Computed values

HSEsol predicts that galenobismutite (Bi₂PbS₄) has a unit-cell parameter a of 11.727 angstrom, a lattice parameter b of 4.030 angstrom and a unit-cell parameter c of 14.453 angstrom. In experiments on Bi2PbS4 (Pnma), a = 11.742, b = 4.081, c = 14.522 Å (diffraction, on the paper's own axes). vdW-DF3-opt2 predicts that spinel zinc chromite has a unit-cell parameter a of 8.316 angstrom. In the lab, it shows a = 8.327 Å (spinel, X-ray diffraction). RPBE gives HgSb4S8 (C2/c) (remark: it relaxed far from the starting structure) a static k value of 5.7. Experimentally, it has a static permittivity of 27 (livingstonite, single crystal, in the basal plane, 295 K, at microwave frequency, natural crystal, microwave dielectric spectroscopy). PBE0 predicts that 312 MAX phase Ti₃GeC₂ has a total magnetic moment per atom of 0.00 μB per atom.